First-principles data

formula & symmetry & system & method & remark & theoretical smallest direct gap [eV] & experiment \\
\hline
Si$_{3}$H & - & nanosheet, -2% biaxial strain in its plane & DFT-HSE06 & - & 2.555 & - \\
H$_{2}$ZrMoO$_{6}$ & R-3, No. 148 & - & DFT-HSE06 & - & 3.066 & - \\
h-BN & P6$_{3}$/mmc, No. 194 & -0.75% biaxial strain in the (0001) plane & r2SCAN+rVV10 & - & 4.210 & BN (hexagonal (layered), P63/mmc): smallest direct gap 6.42 eV (film, 300 K, photocurrent excitation spectroscopy) \\
AlAs & - & -2.4% uniaxial strain along [001] & PBE0@PBE & - & 3.160 & unstrained AlAs (F-43m): smallest direct gap 3.13 eV \\
β-Li$_{3}$N & - & +0.75% biaxial strain in the (10-10) plane & HSE06@PBE & - & 3.352 & - \\
BaSrTiSnO6 & I-4 & - & r2SCAN+rVV10 & - & 3.615 & - \\
Ga$_{3}$P$_{2}$As & I-4m2, No. 119 & - & DFT-PBEsol & - & 1.269 & - \\
Mg$_{2}$CdPAs & P3m1, No. 156 & - & DFT-PBEsol & - & 0.535 & - \\
CdZnO2 & R3m & on the lattice of MgZnO2 & DFT-HSE06 & - & 0.968 & - \\
ordered Ga$_{0.125}$Al$_{0.875}$P & Pm, No. 6 & +2% uniaxial strain along [010], other dimensions held & LAK & - & 2.344 & - \\
LaScO$_{3}$ & R-3c, No. 167 & - & DFT-HSE06 & - & 5.806 & LaScO3 (Pnma): band gap 6.0 eV (onset of optical conductivity) \\
β-Si3N4 & P63/m & -0.8% biaxial strain in the (11-20) plane & DFT (LDA) & - & 4.458 & unstrained Si3N4 (γ, spinel, Fd-3m): band gap 5.05 eV \\
fluorite CaF$_{2}$ & - & +0.5% biaxial strain in the (001) plane & HSE06@PBE & - & 9.399 & unstrained CaF2 (Fm-3m): smallest direct gap 12.1 eV (far-UV reflectance) \\
GaNO$_{4}$ & P3$_{1}$21, No. 152 & - & HSE06@PBE & - & 6.535 & - \\
In3P2As & I-4m2 & - & DFT (LDA) & doubtful: the gap is so narrow that the bands may be crossed or inverted & 0.047 & - \\
Hf$_{2}$ZrS$_{3}$Se$_{3}$ & - & nanosheet, +1% uniaxial strain along a shortest lattice vector & DFT-PBE & - & 0.755 & - \\